| compound | space group | functional | mean atomic volume [A^3/atom] | experiment |
|---|---|---|---|---|
| LiMn2Ge | Fm-3m, cubic | r2SCAN | 14.0 | - |
| NiPd5 | P-3m1 | r2SCAN | 14.4 | - |
| ScTi3Sb4 | P63/mmc | r2SCAN+rVV10 | 22.7 | - |
| FeGe | I-4m2 | r2SCAN | 15.2 | FeGe (P213): volume 12.89 Å³/atom (diffraction) |
| NiTcO3 | R-3, rhombohedral | HSE06 | 10.4 | - |
| NbRuWTe6 | Pmn21 | r2SCAN+rVV10 | 26.0 | - |
| Zr9C | P63/mmc | r2SCAN | 21.7 | - |
| Bi2CuInO6 | P1 | r2SCAN+rVV10 | 13.3 | - |
| Mn2Ti3N3 | I4/mmm, tetragonal | r2SCAN | 10.4 | - |
| Li3Ti3SbTe4 | R3m | r2SCAN | 23.5 | - |
| Bi2ZnFeTe5 | P-1 | r2SCAN+rVV10 | 31.7 | - |
| ZnB4Sb3 | P1, triclinic | r2SCAN+rVV10 | 18.0 | - |
| Fe3MoO6 | Ia-3, cubic | HSE06 | 10.7 | - |
| Ba3Zn3N4 | C2/m, monoclinic | r2SCAN | 23.8 | - |
| NaY4Co5C5 | P42/m, tetragonal | r2SCAN | 15.4 | - |
| TaMoC | P4/nmm, tetragonal | r2SCAN | 12.7 | - |
| Ni2Pt3 | Immm, orthorhombic | r2SCAN | 13.6 | - |
| Nb3N2 | P63/mcm, hexagonal | r2SCAN | 12.5 | - |
| MnAl2 | P4/nmm, tetragonal | r2SCAN | 14.2 | - |
| BaMg2Sn | Cmcm, orthorhombic | r2SCAN | 30.9 | - |
| Ca3TiN3 | Cmcm, orthorhombic | r2SCAN | 16.5 | - |
| MnGaAlTe3Se | P1 | r2SCAN+rVV10 | 29.6 | - |
| La2InAl | Fm-3m, cubic | r2SCAN | 29.4 | - |
| Sc2GeSe5 | Imm2 | r2SCAN+rVV10 | 24.5 | - |